Calculated properties

1. trigonal Pb2SnS2Se [P-3m1, no. 164]: HSE06 formation enthalpy -0.50 eV atom⁻¹
2. orthorhombic Ti3HfCN3 [Amm2, no. 38], point defect V_N (q = 0) (next to 1 Hf and 5 Ti), 32-atom cell, from the pure elements: r2SCAN+SOC (remark: doubtful: it includes the strain energy of another functional's geometry) defect formation enthalpy ΔH_f 3.18 eV
3. CaTiN2 [Pmmn], Si substituting for N (6-fold site), 1 in 16: r2SCAN unit cell dimension a 3.926 angstrom, unit-cell parameter b 3.679 angstrom, cell parameter along the c axis 7.752 angstrom, avg. dopant–NN distance 2.380 angstrom, change in average atomic volume 4.781 %
4. monoclinic ordered Mg0.5Cd0.5Te [C2/m, no. 12], point defect Mg_Cd (q = 0), 48-atom cell: r2SCAN mean outward relaxation of the nearest neighbours around the defect -0.038 angstrom, largest displacement magnitude among host-lattice atoms 0.057 angstrom
5. cubic TiMn2 [Fd-3m, no. 227], point defect Mg_Mn, 1 in 16: r2SCAN (remark: doubtful) DOS within ~0.4 eV of E_F 0.867 states/eV per atom, near-E_F spin polarization -9.81 %, M_tot per cell 15.14 μ_B, highest spin magnetic moment among all atomic sites 2.782 μ_B
6. tetragonal NbRhPtCu [I-4m2, no. 119]: PET-MAD-S 1.6 (machine-learned potential) formation enthalpy -0.55 eV atom⁻¹
7. monoclinic ordered HgS0.6Se0.4 [C2, no. 5], (100) slab, 14.2 Å film: HISS+SOC IP 6.63 eV
8. α-OsP4, (010) slab, 14.0 Å film: HSE06 average nearest-neighbor distance ⟨d_NN⟩ 2.204 angstrom, film thickness (nucleus to nucleus) 13.39 angstrom, shortest interatomic contact 2.137 angstrom
9. YAuAgAl [F-43m]: r2SCAN DOS within ~0.2 eV of E_F 0.357 states/eV per atom, average band velocity magnitude at E_F 7.251 10⁵ m/s
10. trigonal ordered GaTe0.375Se0.625 [P3m1, no. 156]: MS0 (remark: doubtful: it includes the strain energy of another functional's geometry) formation enthalpy -0.46 eV atom⁻¹
11. monoclinic InGa3Al2N6 [C2, no. 5], (100) slab, 14.4 Å film: r2SCAN IP 5.91 eV
12. tetragonal BaZnAl3 [I-4m2, no. 119], (100) slab, 8.9 Å film: HSE06 (remark: doubtful: it includes the strain energy of another functional's geometry) γ_surf 0.87 J m-2
13. FeNi2 [Cmcm], (001) surface, 5.2 Å film: PBEsol calculated energy band gap 0.00 eV
14. monoclinic Sb2SeTe2 [P21/m, no. 11], sheet, 1 layer: rVV10 calculated energy band gap 0.70 eV; vs observed: bulk Sb2SeTe2 (alloy, R-3m): band gap 0.38 eV (4.2 K, infrared transmission)
15. tetragonal AuAg2Sn [P4/mmm, no. 123], point defect Ag_Au (q = 0), 32-atom cell: AM05 DOS within ~0.4 eV of E_F 0.310 states/eV per atom
16. triclinic LiCoSO4F [P-1, no. 2]: r2SCAN highest spin magnetic moment among all atomic sites 2.669 μ_B
17. Ta2Co3Au2 [R-3m], (0001) surface, 19.9 Å film: PBEsol (remark: doubtful: the cells may be in different spin or electronic states, so their differences needn't come from the stated change) electron work function 5.12 eV
18. tetragonal NbMoO4 [I-4m2, no. 119], point defect V_O (q = 0) (next to 2 Mo and 1 Nb), 30-atom cell, from the pure elements: HSE06 (remark: doubtful: it includes the strain energy of another functional's geometry) defect formation enthalpy ΔH_f 4.67 eV
19. Sc4FeZn3 [P4/mmm], (110) surface, 9.1 Å film: HSE06 DOS within ~0.2 eV of E_F 0.509 states/eV per atom, near-E_F spin polarization -4.48 %, highest spin magnetic moment among all atomic sites 2.753 μ_B
20. YFeIrSi2 [I-4m2]: PBEsol elastic tensor component C33 280.7 GPa, elastic tensor component C44 103.5 GPa, polycrystalline Poisson's ratio ν (Hill average) 0.256, polycrystalline longitudinal elastic wave velocity v_l 6.006 km s⁻¹, transverse wave speed c_T in a polycrystalline solid 3.438 km s⁻¹, θ_D from elastic constants 457.1 K
21. orthorhombic ZrNbFe2AsP [Pmn21, no. 31]: r2SCAN DOS within ~0.4 eV of E_F 0.634 states/eV per atom, energy relative to the composition-weighted average of ZrNbFe2P2 and ZrNbFe2As2 in their Pmn21 forms 8.076 meV per atom
22. defect antifluorite Li6CoO4, point defect Na_Li (site 2 of 2), 1 in 24: r2SCAN M_tot per cell 12 μ_B, highest spin magnetic moment among all atomic sites 2.474 μ_B
23. orthorhombic Ca2Hf3ZrIr4 [C222, no. 21]: SevenNet-0 (machine-learned potential) transverse wave speed c_T in a polycrystalline solid 1.427 km s⁻¹, θ_D from elastic constants 171.1 K
24. BaLa2Co [R3m], Au substituting for Co, 1 in 7: WC (remark: doubtful: it includes the strain energy of another functional's geometry) energy of substitution -1.03 eV